Cd1 Li2 Pb1 [Fm-3m] by PBE → lattice constant a 6.856 Å, density 6.874 g/cm³, mean distance to the nearest neighbour 2.969 Å; vs experimental value: a = 6.69 Å (diffraction)
O2 Pt1, two-dimensional crystal by r2SCAN → lattice constant a 3.124 Å, mean distance to the nearest neighbour 2.036 Å, height between the outermost atoms 1.891 Å
TaNbAsP [Imm2], -2.4% biaxial strain in the (010) plane by PBEsol → lattice constant a 3.266 Å, lattice constant b 3.484 Å, lattice constant c 11.16 Å, density 9.927 g/cm³, mean distance to the nearest neighbour 2.515 Å, shortest distance from P to its first shell of neighbours 2.477 Å
monoclinic ZrO2 by PBEsol → lattice constant a 5.128 Å, lattice constant b 5.212 Å, lattice constant c 5.295 Å, density 5.866 g/cm³, mean distance to the nearest neighbour 2.082 Å, β of the conventional cell 99.61 °; vs experimental value: a = 5.147, b = 5.205, c = 5.319 Å (powder XRD, on the paper's own axes), density 5.826 g/cm³ (baddeleyite)